Computed values

According to r²SCAN, CuSi26C27 (space group F-43m) has a total magnetic moment per atom of 0.0 μB per atom.
At the r²SCAN level, CaMgTi2O6 (space group R3) shows a total magnetic moment per atom of 0.0 μB per atom.
At the r2SCAN+rVV10 level, the (10-11) surface of CdGa4Bi4S (space group R3m) shows a surface formation energy of 0.6 J/m2.
According to r²SCAN, Ca4Zr4Ge7RuO28 (space group P1) has a V/N of 14 Å3/atom.
According to r2SCAN+rVV10, CuHg2AlS4 (space group I-42m) has a ρ of 5.97 g/cc, an E_compound − E_competing phases of 36 meV per atom and a cohesive energy of the solid of 3.27 eV per atom.
At the r2SCANh level, Mg3IrO6 (space group R-3) shows a V/N of 11 Å3/atom.
At the r²SCAN level, NiPt4 (space group I4/m) shows a maximum atomic magnetic moment μ_max of 1.05 μ_B, a μ0M of 0.40 T, an abs(P(EF)) of 43 % and a min(E_non-FM) − EFM of 31 meV per magnetic atom.
At the r²SCAN level, ZnAl2O4 spinel (space group Fd-3m) shows a formation energy from the elements of -2.9 eV per atom. When ZnAl2O4 (Fd-3m) is measured, the formation enthalpy is -3.06 eV/atom (cubic).
At the HSE06 level, γ-CuBr (space group F-43m) shows a V/N of 24 Å3/atom. When CuBr (F-43m) is measured, the volume is 23.09 Å³/atom (diffraction).
According to r²SCAN, Hf3Co2In3 (space group P-62m) has a bulk elastic modulus of 123 GPa.
According to r²SCAN, LiHoW2O8 (space group C2/c) has a V/N of 12 Å3/atom.
At the r2SCAN+U level, magnesium manganese(III) oxide (space group I41/amd) shows a ρ of 4.30 g/cc and an E_compound − E_competing phases of -5 meV per atom.
According to r²SCAN, Mn2Pt5Al (space group Cmmm) has a ρ of 15.59 g/cc, an E_compound − E_competing phases of -13 meV per atom, a cohesive energy of the solid of 5.56 eV per atom and a N(EF) of 0.24 per eV per atom.
At the HSE06 level, Tb2SnTe (space group I41/amd) shows a formation energy from the elements of -1.3 eV per atom.
According to r²SCAN, Mn6Co5Al (space group Cmmm) has a maximum atomic magnetic moment μ_max of 3.21 μ_B, a μ0M of 2.06 T, an abs(P(EF)) of 38 % and a min(E_non-FM) − EFM of 57 meV per magnetic atom.
According to the study of a defect (r2SCAN, against HSE06's band edges), an interstitial hydrogen atom (H_i) in monoclinic palladium diselenide has a defect formation enthalpy at mid-gap EF under the growth conditions most favourable to the defect of 0.93 eV.
At the r²SCAN level, NaZn2F6 (space group P-31m) shows a formation energy from the elements of -2.4 eV per atom.
At the an optimally tuned hybrid (PBE-based) level, BaCu2Te2 (space group Pnma) shows a short-range HFX fraction αSR (tuned) of 32.5 % and a spread of the WF selected for tuning of 3.47 Å².
At the the study of adsorption in HSE06 (starting from r2SCAN+rVV10's structures) level, the (10-14) surface of KHoSe2 (space group R-3m) shows a HSE06 adsorption energy of CO of -0.40 eV.
According to HSE06, ZrGeTe4 (space group Cmc21) has a calculated Eg^dir of 0.86 eV.
According to r²SCAN, Sr2Ru3O10 (space group P-1) has a formation energy from the elements of -1.6 eV per atom.
At the r2SCAN, against HSE06's band edges level, Cu on Zn's site in AgZn3GaS5 (space group P1) shows an acceptor ionization energy of 1.09 eV and an energy separation between the deepest defect level and the nearest band edge of 1.09 eV.
According to r²SCAN, Zr2HgIn3 (space group Cmmm) has a total magnetic moment per atom of 0.0 μB per atom.
According to HSE06, samarium orthoarsenate (space group I41/amd) (remark: 4f levels left out) has a calculated band gap Eg of 6.1 eV.
According to HSE06 with spin-orbit coupling where it matters, over all directions, Mg2Ti3O8 (space group P63mc) has an effective mass of electrons of 2.71 m₀.
According to r²SCAN, InSbS3 (space group Cmc21) has an ε∞ (r2SCAN) of 9.42.
At the r2SCAN with independent particles and HSE06's gap level, InNbO3 (space group R-3) (gap: HSE06, wavelength: 589, thickness: 500) shows a polarization anisotropy of the absorption onset of 0.08 eV, a linear absorption coefficient at a wavelength of 589 nm of 0.47 per μm, a theoretical maximum solar cell efficiency for a film 500 nm thick of 12.7 % and an IPA optical dielectric constant of 5.64.
According to r²SCAN, Y2Ru5Ga9 (space group I4/mmm) has a total magnetic moment per atom of 0.0 μB per atom.
At the r²SCAN level, the (110) facet of HgPb3 (space group P4/mmm) shows a surface formation energy of 0.3 J/m2.
At the r2SCAN+rVV10 level, the (011) facet of SrNi3B (space group Imma) (treated as non-magnetic) shows an E_vac − EF of 2.9 eV.
According to r2SCAN+rVV10, CuHgAuSnTe4 (space group I-4) has a total magnetic moment per atom of 0.0 μB per atom.
According to r²SCAN, SrCu3Ga2 (space group Cmcm) has a formation energy from the elements of -0.3 eV per atom.